formula  space group  case  observed  method  remark  result
YH3O3  P63  Sc_Y defect, 1 out of 4  -  DFT-LDA  -  theoretical largest energy gap near the Fermi level 3.859 eV; theoretical ε(lowest unoccupied) − ε(highest occupied) 3.859 eV
SnO2  -  In substituting for Sn in a sheet, 8.33% In  -  GGA-PBE  -  theoretical largest energy gap near the Fermi level 2.546 eV; theoretical ε(lowest unoccupied) − ε(highest occupied) 0.000 eV
ordered In0.5Ga0.5S  P63mc  Zn_In defect, 1 out of 8  -  DFT-LDA  -  theoretical largest energy gap near the Fermi level 0.617 eV; theoretical ε(lowest unoccupied) − ε(highest occupied) 0.000 eV
alpha-aluminium oxide  R-3c  -  band gap 8.7 eV (hR10, ceramic, >99% purity)  PBE0@PBE  -  theoretical largest energy gap near the Fermi level 8.843 eV; theoretical ε(lowest unoccupied) − ε(highest occupied) 8.843 eV
8H-ZnS  P63mc  neutral S vacancy (site 3 of 4), 48-atom cell  undoped ZnS (8H, P63mc): band gap 3.83 eV  HSE06@PBE  -  theoretical largest energy gap near the Fermi level 2.920 eV; theoretical ε(lowest unoccupied) − ε(highest occupied) 2.920 eV
Au2S  Pn-3m  Cd substituting for Au, 1 in 16  -  PBE+D3(BJ)  doubtful: the cells may differ in a second way, such as a distortion that only some of them made, so their differences needn't come from the stated change  theoretical largest energy gap near the Fermi level 0.792 eV
NaCo5O3F5  Cm  neutral Co vacancy (next to 4 F and 2 O), 28-atom cell  -  HSE06 hybrid DFT  not the ground state  theoretical largest energy gap near the Fermi level 0.716 eV; theoretical ε(lowest unoccupied) − ε(highest occupied) 0.716 eV; total spin moment ms of the cell 27 μB; largest on-site spin moment 2.989 μB
InBF4 (indium(I) tetrafluoroborate)  Pnma  -  -  HSE06@PBE  -  theoretical largest energy gap near the Fermi level 5.544 eV; theoretical ε(lowest unoccupied) − ε(highest occupied) 5.544 eV
Cu4In3AlO8  P2/m  -  -  GGA-PBE  -  theoretical largest energy gap near the Fermi level 0.589 eV; theoretical ε(lowest unoccupied) − ε(highest occupied) 0.589 eV
Al2S3 (aluminium sulphide)  Cc  neutral Vac_Al defect (site 2 of 2), 30-atom host supercell  undoped Al2S3 (α, P61): band gap 4.1 eV (300 K)  r2SCAN meta-GGA  -  theoretical largest energy gap near the Fermi level 2.581 eV; theoretical ε(lowest unoccupied) − ε(highest occupied) 0.000 eV
delafossite silver indium oxide  R-3m  Mg_In defect, 14.3% Mg doping  undoped AgInO2 (3-layer polytype, R-3m): band gap 2.05 eV (powder, diffuse reflectance)  GGA-PBEsol  doubtful: the moment doesn't fit the electron count, so bands are partly filled on this k-mesh  theoretical largest energy gap near the Fermi level 0.626 eV; theoretical ε(lowest unoccupied) − ε(highest occupied) 0.000 eV
SnGeSi10  Cm  -  -  r2SCAN meta-GGA  -  theoretical largest energy gap near the Fermi level 0.684 eV; theoretical ε(lowest unoccupied) − ε(highest occupied) 0.684 eV
Mg2ZnO3  P-1  -  -  HSE06@PBE  -  theoretical largest energy gap near the Fermi level 4.497 eV; theoretical ε(lowest unoccupied) − ε(highest occupied) 4.497 eV
ordered W0.5Mo0.5S2  R3m  Cr_Mo defect, 1 out of 4  W0.5Mo0.5S2 (R3m): optical gap 1.87 eV (nanostructure, 1 layer, 295 K, reflectance contrast)  PBE+D3(BJ)  doubtful  theoretical largest energy gap near the Fermi level 0.506 eV; theoretical ε(lowest unoccupied) − ε(highest occupied) 0.506 eV
GaAl5Sb6  Pm  neutral Al-on-Sb antisite (site 6 of 6), 24-atom cell  -  mBJ  doubtful  theoretical largest energy gap near the Fermi level 0.873 eV
ordered Mg0.4Zn0.6O  Cm  neutral Vac_Zn defect (site 2 of 3), 30-atom host supercell  Mg0.4Zn0.6O (alloy, wurtzite, P63mc): optical gap 4.35 eV (film, 298 K, direct-gap plot, excitonic edge, barrier layer, optical transmittance)  r2SCAN meta-GGA  -  theoretical largest energy gap near the Fermi level 2.181 eV; theoretical ε(lowest unoccupied) − ε(highest occupied) 0.000 eV
CsKO  F-43m  -  -  AM05  -  theoretical largest energy gap near the Fermi level 2.070 eV; theoretical ε(lowest unoccupied) − ε(highest occupied) 2.070 eV
MgSc2Se4 (magnesium scandium selenide)  I41/amd  Bi_Mg defect, 1 out of 4  undoped MgSc2Se4 (Fd-3m): band gap 2.3 eV (powder, optical absorption)  DFT-LDA  -  theoretical largest energy gap near the Fermi level 0.678 eV; theoretical ε(lowest unoccupied) − ε(highest occupied) 0.000 eV
SnSi5C6  P3m1  -  -  PBE0  doubtful: the step to a band edge, which was taken from another method's bands, may not hold here  theoretical largest energy gap near the Fermi level 1.897 eV; theoretical ε(lowest unoccupied) − ε(highest occupied) 1.897 eV
TiSi3C4  P3m1  Sb substituting for Si (site 1 of 3), 1 in 12  -  GGA-PBE  -  theoretical largest energy gap near the Fermi level 1.480 eV; theoretical ε(lowest unoccupied) − ε(highest occupied) 0.000 eV
Mg3InGaO6  R3m  -  -  HSE06@PBE  -  theoretical largest energy gap near the Fermi level 3.692 eV; theoretical ε(lowest unoccupied) − ε(highest occupied) 3.692 eV
MgGaAlO4  Imma  Zn_Mg defect, 1 out of 4  -  HSE06@PBE  -  theoretical largest energy gap near the Fermi level 5.534 eV; theoretical ε(lowest unoccupied) − ε(highest occupied) 5.534 eV
InGaO3  R3c  Hf_In defect, 1 out of 8  undoped InGaO3 (β-Ga2O3 type, C2/m): band gap 3.3 eV (approximate)  optB88-vdW  -  theoretical largest energy gap near the Fermi level 2.051 eV; theoretical ε(lowest unoccupied) − ε(highest occupied) 0.000 eV
WMoS3Se  P3m1  Nb_W defect, 1 out of 4  -  rev-vdW-DF2  -  theoretical largest energy gap near the Fermi level 0.592 eV; theoretical ε(lowest unoccupied) − ε(highest occupied) 0.000 eV
Zn2SeTe  R3m  -  ZnSe0.5Te0.5 (alloy, F-43m): band gap 2.3 eV  revPBE  -  theoretical largest energy gap near the Fermi level 0.753 eV; theoretical ε(lowest unoccupied) − ε(highest occupied) 0.753 eV
Ga4Al4P5As3  Cm  neutral As_P defect (site 1 of 5), 32-atom host supercell  -  HSE06@PBE  -  theoretical largest energy gap near the Fermi level 1.927 eV; theoretical ε(lowest unoccupied) − ε(highest occupied) 1.927 eV
Na6SbBi  P-6m2  -  -  HSE06@PBE  -  theoretical largest energy gap near the Fermi level 0.603 eV; theoretical ε(lowest unoccupied) − ε(highest occupied) 0.603 eV
GaAl3O6  R3  Si substituting for Al (site 2 of 3), 1 in 12  GaAl3O6 (alloy, R-3c): band gap 7.88 eV (film, XPS energy-loss onset)  DFT-LDA  -  theoretical largest energy gap near the Fermi level 4.093 eV; theoretical ε(lowest unoccupied) − ε(highest occupied) 0.000 eV
CuAu-ordered Ga0.5Al0.5N  -  -  -  revPBE  -  theoretical largest energy gap near the Fermi level 2.735 eV; theoretical ε(lowest unoccupied) − ε(highest occupied) 2.735 eV
half-Heusler TiPtGe  F-43m  In substituting for Ge, 1 in 8  -  r2SCAN meta-GGA  doubtful: the moment doesn't fit the electron count, so bands are partly filled on this k-mesh  theoretical largest energy gap near the Fermi level 0.894 eV; theoretical ε(lowest unoccupied) − ε(highest occupied) 0.000 eV
Al8As7Bi  Pmm2  Ga substituting for Al (site 4 of 6), 1 in 16  -  PBE+D3(BJ)  -  theoretical largest energy gap near the Fermi level 0.535 eV; theoretical ε(lowest unoccupied) − ε(highest occupied) 0.535 eV
PbAl2S4  Cccm  -  -  GGA-PBE  -  theoretical largest energy gap near the Fermi level 2.652 eV; theoretical ε(lowest unoccupied) − ε(highest occupied) 2.652 eV